DFT results

With r2SCAN meta-GGA, we obtain for Cs₂KO₆Os (space group Fmm2) a net magnetization of 0.00 μB/atom.
With r²SCAN+U, we obtain for MgF2 (space group R-3) a calculated density of 1.96 g/cc. When MgF2 (P42/mnm) is measured, the density is 3.18 g/cm³ (Irtran 1).
Calculations on CsV2F6 (space group Imma) with HSE06 hybrid DFT yield a calculated Eg of 0.00 eV.
Calculations on Mg₄Na₃Zn₆ (space group P6/mmm) with r2SCAN meta-GGA yield a formation energy per atom of -0.02 eV/atom.
Calculations on CaHgPb (space group P6₃/mmc) with r2SCAN meta-GGA yield a net magnetization of 0.00 μB/atom.
With HSE06+D3, we obtain for GeMgRaTe₄ (space group I4̄) a formation energy per atom of -0.84 eV/atom.
Calculations on MgS (space group F-43m) with r2SCAN meta-GGA yield an incompressibility of 60 GPa. Measurements on MgS (Fm-3m) find a bulk modulus of 78.9 GPa (powder, high-pressure equation of state).
With r²SCAN+rVV10, we obtain for BrCl₅Pd₃ (space group P1̄) an average volume per atom of 22.8 Å³/atom.
Calculations on MgNa₃NbO₅ (space group P1) with a learned potential, on a structure that the potential relaxed and DFT didn't yield a volume of the MLFF-optimized structure without DFT optimization of 11.56 Å³/atom, a MLFF formation energy E_form of the MLFF-optimised structure without DFT re-optimisation of -2.479 eV/atom and a MLIP energy above competing phases (MLIP-relaxed structure, no DFT relaxation) of 108 meV per atom.
With a test of r²SCAN+U's magnetic order (no splitting calculated), we obtain for CoF₄ (space group I4₁md) an average altermagnetic splitting ⟨ΔE⟩ from HSE06 of 0.000 eV.
Calculations on Cl₆MnTl₂V (space group R3̄) with r²SCAN+U yield a calculated density of 4.83 g/cc and an energy relative to competing phases of 21 meV per atom.
Calculations on CHgNb₂Te₂ (space group P3̄m1) with r2SCAN meta-GGA yield an incompressibility of 40 GPa.
Calculations on CsTlOF2 (space group Cmcm) with HSE06 hybrid DFT yield a calculated Eg of 4.27 eV.
With r2SCAN meta-GGA, we obtain for IrZn₃ (space group P6₃/mmc) a formation energy per atom of -0.23 eV/atom.
Calculations on CeO₄Si (space group I4₁/amd) (non-spin-polarized) with GGA-PBE yield a calculated Eg of 1.48 eV.
Calculations on NbOs₂ (space group P6₃/mmc) with r2SCAN meta-GGA yield an average volume per atom of 15.2 Å³/atom.
Calculations on BF₇Pb₂ (space group P3) with GGA-PBE yield a net magnetization of 0.00 μB/atom.
With r²SCAN+rVV10, we obtain for KNaCu2O4 (space group Pmmn) an average volume per atom of 14.4 Å³/atom.
Calculations on orthorhombic perovskite CaCoO₃ with r2SCAN meta-GGA yield a calculated density of 4.65 g/cc, an energy relative to competing phases of 69 meV per atom, a crystal binding energy relative to isolated atoms of 5.02 eV/atom and a N(EF) of 0.22 per eV per atom.
Calculations on GaNiO₅P (space group C2/c) with HSE06 hybrid DFT yield a calculated Eg of 5.18 eV.
Calculations on α-La₂S₃ with r2SCAN meta-GGA yield an average volume per atom of 25.3 Å³/atom. Measurements on it find a volume of 25.78 Å³/atom (diffraction).
Calculations on F₂NaO₂Ru (space group I4₁md) with r2SCAN meta-GGA yield a calculated Eg of 0.55 eV.
Calculations on CeCs₂O₃ (space group Cmc2₁) with r2SCAN meta-GGA yield a calculated density of 5.22 g/cc, an energy relative to competing phases of -37 meV per atom and a crystal binding energy relative to isolated atoms of 4.83 eV/atom.
With r2SCAN meta-GGA, we obtain for D03 Fe₃Ga an average volume per atom of 12.2 Å³/atom. As measured, Fe3Ga (Pm-3m) has a volume of 12.45 Å³/atom (diffraction).